Q: What does PBEsol give for Mn6ZrGe6 (P6/mmm) (120° spin structure)?
A: The net magnetic moment μ is 0.00 μB per atom.

Task: estimate the r²SCAN result for PtCo3Nb4Si8 (I-42m).
Answer: volume per atom 14.1 Å³ per atom

Task: estimate the rVV10 result for GaAl2Cu3Se6 (C2).
Answer: Voigt–Reuss–Hill shear modulus 13.74 GPa, Young's modulus (Voigt–Reuss–Hill average) 35.56 GPa and Hill-averaged Poisson ratio 0.293

Q: What does PBEsol give for Zr2TaPb3O9 (P-3m1)?
A: The formation energy is -2.41 eV/atom.

Task: estimate the PBEsol+D3(BJ) result for germanium(IV) fluoride (C2/c).
Answer: conduction-band effective mass 0.70 m_e

Task: estimate the r²SCAN+D3(BJ) result for indium monosulfide (P63/mmc).
Answer: volume per atom 26.5 Å³ per atom
In experiments on InS (Pnnm), the volume is 23.29 Å³/atom (diffraction).

Q: What does SevenNet-0 (machine-learned potential) give for MgMn2C (R3m)?
A: The Voigt–Reuss–Hill shear modulus is 48.62 GPa, the Young's modulus (Voigt–Reuss–Hill average) is 133.5 GPa, the c11 is 233.3 GPa, the c12 is 137.5 GPa, the c13 is 146.7 GPa and the c33 is 253.2 GPa.

Task: estimate the HSE06 result for Tl2GeSe3 (P-1) (under biaxial strain of +1.5% in the (001) plane, other dimensions fixed).
Answer: computed E_g^dir 2.083 eV and hole eff. mass (directional harmonic avg.) 0.678 m_e
In the lab, unstrained Tl2GeSe3 (triclinic, P-1) shows a band gap of 1.7 eV.

Task: estimate the PET-MAD-S 1.6 (machine-learned potential) result for U2Zr (P6/mmm) (remark: without LO-TO splitting).
Answer: ω_max(Γ) 146 cm-1

Q: What does PBEsol+DMFT give for NbSn2TiTe8 (P3m1)?
A: The largest persistent d-electron local moment in the paramagnet is 0.321 μ_B, the instantaneous d-shell moment (maximum over sites) is 1.800 μ_B and the quasiparticle mass enhancement factor m*/m_b is 1.131.

Task: estimate the r²SCAN+D3(BJ) result for NaRb2NF6 (Fm-3m).
Answer: hole eff. mass (directional harmonic avg.) 6.738 m_e

Q: What does r²SCAN give for Cs2Se5 (C2/m)?
A: The bulk modulus is 16 GPa.